Computed values

SevenNet-l3i5 (machine-learned potential) predicts that CoPdPtY₄ in #10 has a ΔH_f of -0.67 eV/atom.
r2SCAN+rVV10 gives O₄Pb₃ in #55 (biaxial ε_∥ = +0.5%, (001) plane) a mean atomic volume of 16.6 Å³/atom. In experiments on unstrained O4Pb3 (P42/mbc), the volume is 18.20 Å³/atom (293 K, diffraction).
rVV10 predicts that SnWSe4 in C2/m has a mean atomic volume of 25.1 Å³/atom.
MGGAC gives Co5Si in Cmmm (spins ferromagnetic) a D(E) averaged from about 0.4 eV below to about 0.4 eV above E_F of 0.518 states/eV per atom, a spin polarisation in the vicinity of the Fermi level of -34.40 % and a maximum site-projected spin moment of 1.704 μB.
r2SCAN+D3(BJ) gives CH₂N₄ in #1 a mean atomic volume of 10.0 Å³/atom.
PBEsol predicts that defect chalcopyrite HgIn2Te4 in I-4 has a unit-cell parameter a of 6.236 Å, a length of lattice vector c of 12.40 Å, a ρ_calc of 6.476 g/cm3 and a mean nearest-neighbor separation of 2.812 Å. Experimentally, it has a = 6.186, c = 12.37 Å (defect chalcopyrite (uncertain), 298 K) and a density of 6.3 g/cm³ (defect chalcopyrite (uncertain)).
TPSS predicts that MgPSbSn in #24 has a computed E_gap of 0.53 eV.
SevenNet-0 (machine-learned potential) gives B₂Co₂Fe in #127 a second-order elastic constant C44 of 126.8 GPa, a VRH Poisson's ratio of 0.369, an aggregate compressional wave velocity V_P of 6.988 km s⁻¹, a shear sound speed (polycrystalline) of 3.179 km s⁻¹ and a Debye temperature from elastic wave velocities of 521.7 K.
r2SCAN gives Heusler Co₂MnSn a magnetization M of 1.31 μB per atom. Experiment gives it a saturation moment per atom of 1.24 μB (low temperature compared to Tc, SQUID magnetometry).
r2SCAN+D3(BJ) predicts that C₇H₅P in #7 (-0.5% strain applied along the [010] axis) has an electron band mass of 2.22 mₑ.
LDA predicts that CGeZr₂ MAX phase (biaxial ε_∥ = +2.25%, (0001) plane) has a mean atomic volume of 16.3 Å³/atom.
HSE06 predicts that As₃GaIn₆P₄ in #160 has a computed direct gap E_g,dir of 0.815 eV.